Computed values

perovskite BaZrS3 (Pnma) by r2SCAN -> shear elastic modulus 36 GPa, tensile modulus 94 GPa [observed: Young's modulus 84.2 GPa (single crystal, nanoindentation)]
monoclinic indium monoselenide (InSe) (C2/m, No. 12) by r2SCAN+rVV10 -> shear elastic modulus 14 GPa, tensile modulus 36 GPa
orthorhombic GaMn₄Y₂Ge₃ (Amm2, No. 38) by r2SCAN -> shear elastic modulus 53 GPa, tensile modulus 131 GPa
Ti7MnAl24 (P4/mmm) by r2SCAN -> shear elastic modulus 93 GPa, tensile modulus 219 GPa
orthorhombic Be₄Ni₃Co (Cmmm, No. 65) by r2SCAN -> shear elastic modulus 140 GPa, tensile modulus 343 GPa
trigonal AlCrV (P-3m1, No. 164) by r2SCAN -> shear elastic modulus 86 GPa, tensile modulus 206 GPa
tetragonal MoNiMgLiO₄ (I-4m2, No. 119) by r2SCAN+U -> shear elastic modulus 104 GPa, tensile modulus 260 GPa
monoclinic Bi₂InCdNa (P2/m, No. 10) by r2SCAN+rVV10 -> shear elastic modulus 12 GPa, tensile modulus 30 GPa
triclinic MoTiO₄F₂ (P1, No. 1) by r2SCAN+rVV10 -> shear elastic modulus 43 GPa, tensile modulus 93 GPa
tetragonal gadolinium ditelluride (GdTe₂) (P4/nmm, No. 129) by r2SCAN -> shear elastic modulus 26 GPa, tensile modulus 67 GPa
hexagonal Fe₃Ti₂Si (P6₃/mmc, No. 194) by PBEsol -> shear elastic modulus 116 GPa, tensile modulus 291 GPa
tetragonal In₂Ge₂Te (I4₁/amd, No. 141) by r2SCAN+rVV10 -> shear elastic modulus 19 GPa, tensile modulus 50 GPa